Simulation summary

As measured, LaNi3 (R-3m) has a = 5.086, c = 25.01 Å (diffraction). DFT (PBEsol) predicts that LaNi₃ in R3̄m, #166 has a unit-cell parameter a of 4.966 Å, a c lattice constant of 24.64 Å, a theoretical density of 8.945 g/cm³, a mean nearest-neighbor separation of 2.553 Å, a shortest Ni nearest-neighbour distance of 2.438 Å and a longest Ni bond length in the first coordination shell of 2.552 Å. As measured, In5Cl9 (R-3c) at ambient pressure has a = 12.343, c = 17.831 Å (diffraction). DFT (PBEsol) gives In₅Cl₉ in R3̄c, #167 (external pressure of 6 GPa) a unit-cell parameter a of 11.62 Å, a c lattice constant of 15.98 Å, a theoretical density of 4.759 g/cm³, a mean nearest-neighbor separation of 2.588 Å, a shortest In nearest-neighbour distance of 2.387 Å and a longest In bond length in the first coordination shell of 3.260 Å. DFT (PBE) predicts that Ba₂ZrVS₆ in P3̄m1, #164 ((112̄0) in-plane biaxial strain of +1.5%) has a unit-cell parameter a of 6.929 Å, a c lattice constant of 6.001 Å, a theoretical density of 4.102 g/cm³, a mean nearest-neighbor separation of 2.613 Å, a shortest S nearest-neighbour distance of 2.410 Å and a longest S bond length in the first coordination shell of 2.556 Å. DFT (PBEsol) gives Sc₂Pd₃Al₃ in P4̄m2, #115 ((001) in-plane biaxial strain of +1.5%) a unit-cell parameter a of 3.973 Å, a c lattice constant of 8.266 Å, a theoretical density of 6.238 g/cm³, a mean nearest-neighbor separation of 2.810 Å, a shortest Sc nearest-neighbour distance of 2.809 Å and a longest Sc bond length in the first coordination shell of 2.905 Å. DFT (PBE) gives CSi₂ in C2/m, #12 ((100) in-plane biaxial strain of -2.4%) a unit-cell parameter a of 11.40 Å, a cell parameter along the b axis of 3.155 Å, a c lattice constant of 4.773 Å, a theoretical density of 2.907 g/cm³, a mean nearest-neighbor separation of 1.805 Å and a shortest Si nearest-neighbour distance of 1.922 Å. r2SCAN meta-GGA predicts that TiNb₂TaO₈ in Pm, #6 ((010) in-plane biaxial strain of -0.8%) has a unit-cell parameter a of 4.790 Å, a cell parameter along the b axis of 2.978 Å, a c lattice constant of 9.610 Å, a theoretical density of 6.573 g/cm³, a mean nearest-neighbor separation of 1.965 Å and a shortest Ta nearest-neighbour distance of 1.988 Å. PBE+U predicts that VB₂O₄F in P3₂, #145 has a unit-cell parameter a of 6.154 Å and a c lattice constant of 6.361 Å. r2SCAN+D3(BJ) predicts that BiAlSb2Te6 in R3m (+2.4% biaxial strain in the (0001) plane) has a unit-cell parameter a of 4.326 Å, a c lattice constant of 60.14 Å, a theoretical density of 6.365 g/cm³, a mean nearest-neighbor separation of 2.992 Å, a shortest Al nearest-neighbour distance of 2.806 Å and a longest Al bond length in the first coordination shell of 3.025 Å. DFT (PBEsol) gives TaWO₅ in Amm2, #38 a unit-cell parameter a of 3.831 Å, a cell parameter along the b axis of 3.819 Å, a c lattice constant of 12.93 Å, a theoretical density of 7.808 g/cm³, a mean nearest-neighbor separation of 1.919 Å and a shortest O nearest-neighbour distance of 1.877 Å. rev-vdW-DF2 gives NbMoSe₄ in P6̄m2, #187 (external pressure of 6 GPa) a unit-cell parameter a of 3.308 Å, a c lattice constant of 12.19 Å, a theoretical density of 7.257 g/cm³, a mean nearest-neighbor separation of 2.547 Å and an average distance from the Nb site to its 6 nearest neighbors of 2.566 Å. Measurements on unstrained TiAl (P4/mmm) find a density of 3.91 g/cm³. DFT (PBE) predicts that titanium aluminide (TiAl) in P6̄m2, #187 ((0001) in-plane biaxial strain of +1%) has a unit-cell parameter a of 2.911 Å, a c lattice constant of 4.615 Å, a theoretical density of 3.668 g/cm³, a mean nearest-neighbor separation of 2.855 Å, a shortest Ti nearest-neighbour distance of 2.855 Å and a longest Ti bond length in the first coordination shell of 2.911 Å. DFT (PBEsol) gives Ru2CoIrSi8 in R3m (at 6 GPa) a unit-cell parameter a of 3.747 Å, a c lattice constant of 41.07 Å, a theoretical density of 6.764 g/cm³, a mean nearest-neighbor separation of 2.351 Å, a shortest Co nearest-neighbour distance of 2.223 Å and a longest Co bond length in the first coordination shell of 2.313 Å.